Calculated properties

## gamma-CuTi (space group P4/nmm)
DFT (PBEsol) results
cell volume per atom: 13.8 Å³/atom
expt.: volume = 14.22 Å³/atom (diffraction)

## NiCr2S4 (space group C2/m)
DFT (r2SCAN) results
shear modulus μ: 55 GPa
elastic modulus (E): 134 GPa

## MnMgAg2O4 (space group P2/m)
DFT (r2SCAN) results
ρ: 6.32 g/cm3
formation energy ΔEcp relative to the most competing phases: -44 meV/atom
crystal binding energy relative to isolated atoms: 4.39 eV per atom

## Fe2WO6 (space group P42/mnm), temperature: 300
r²SCAN+U results
remark: without scattering by spins
largest eigenvalue of κ_lat (r2SCAN+U, phonon BTE, T = 300 K): 7.65 W/m·K
average κL at 300 K without isotope scattering (r2SCAN+U, phonon BTE): 7.42 W/m·K
r2SCAN+U phonon thermal conductivity in the a direction at 300 K from Boltzmann transport theory: 7.65 W/m·K
r2SCAN+U phonon thermal conductivity in the b direction at 300 K from the Boltzmann transport equation: 7.65 W/m·K
r²SCAN+U Boltzmann transport lattice thermal conductivity κ_lat along [001] at 300 K: 6.82 W/m·K

## (103)-oriented HfRb4S4 surface (space group I-42m)
r²SCAN+rVV10 results
remark: perhaps lowered by a distortion
surface energy γ: 0.24 J m⁻²

## AlSiSe3 (space group P-31m)
r²SCAN+D4 results
cell volume per atom: 22.9 Å³/atom

## In5CoSm (space group P4/mmm)
DFT (r2SCAN) results
plasma energy ħω_p (r2SCAN): 4.37 eV
line resistivity at 8 nm linewidth and 300 K (square cross-section, r2SCAN): 26.8 μΩ-cm
Ziman resistivity ρe-ph at T = 77 K (r²SCAN): 2.44 μΩ-cm
Drude relaxation time at 300 K (r2SCAN): 19.6 fs
phonon-limited temperature coefficient of resistivity α (r2SCAN, 300 K): 0.350 % per K
resistivity anisotropy ρ_max/ρ_min (r2SCAN): 2.02

## Bi2RhBa (space group Cmcm)
DFT (r2SCAN) results
computed band-gap energy: 0.00 eV